| compound | symmetry | measured | functional | remark | formation energy per atom [eV per atom] |
|---|---|---|---|---|---|
| Rh3CuIn4 | P4/mmm | - | BLYP | doubtful: it includes the strain energy of another functional's geometry | -0.1 |
| Zr4GeC2S | P-6m2 | - | rMS-RPBEl | - | -1.1 |
| Mg3Pt2AuGa3 | P-62m | - | AM05 | - | -0.6 |
| V3Mo5 | P4/mmm | - | DFT-PBEsol | - | -0.1 |
| CsLiSe | P42/mmc | - | DFT-PBEsol | - | -0.8 |
| LiVOsGe | F-43m | - | MS-PBEl | - | -0.4 |
| AgLaSn | P4/nmm | - | DFT-HSE06 | doubtful: it includes the strain energy of another functional's geometry | -0.7 |
| Na2SnGeTe4 | Fmm2 | - | SCAN+rVV10 | doubtful: it includes the strain energy of another functional's geometry | -0.4 |
| LaTaN2Se | P4mm | - | DFT-r2SCAN | - | -1.6 |
| L12 TiAl3 | Pm-3m | TiAl3 (I4/mmm): formation enthalpy -148 kJ/mol (at 298 K, by direct reaction calorimetry) | DFT-PBEsol | - | -0.4 |
| AgBS2 | I-42d | - | DFT-PBEsol | - | -0.3 |
| RbAlTe2 | I4/mcm | - | TPSS | - | -0.8 |
| ordered Hf1.5Zr0.5CS | P3m1 | - | DFT-r2SCAN | - | -1.5 |
| CsTl2TaO4 | Cm | - | DFT-PBEsol | - | -1.8 |
| Ru4SnN2O | P-6m2 | - | r²SCAN+rVV10 | doubtful: it includes the strain energy of another functional's geometry | 0.2 |
| Y2Pd2PBiO2 | P4mm | - | optB88-vdW | doubtful: it includes the strain energy of another functional's geometry | -1.9 |
| Al5Sb3O3 | Pmm2 | - | SCAN | - | -1.2 |
| Ga2BAs2Sb | Imm2 | - | DFT (LDA) | - | -0.1 |
| ordered In0.125Ga0.875As | R3m | - | DFT-PBEsol | - | -0.3 |
| Sc2O3 | P63/mmc | Sc2O3 (Ia-3): formation enthalpy -455.4 kcal/mol, or -3.95 eV/atom (298 K) | BLYP | - | -3.8 |
| Mo3TaSe6Te2 | P2/m | - | r²SCAN+rVV10 | - | -0.5 |
| Hf3STe3Se2 | P1 | - | optB86b-vdW | doubtful: it includes the strain energy of another functional's geometry | -1.1 |
| SrAu6F8 | R-3 | - | r²SCAN+D3(BJ) | doubtful: it includes the strain energy of another functional's geometry | -1.2 |
| Nb2As | I4/mmm | - | rev-vdW-DF2 | doubtful: it includes the strain energy of another functional's geometry | -0.4 |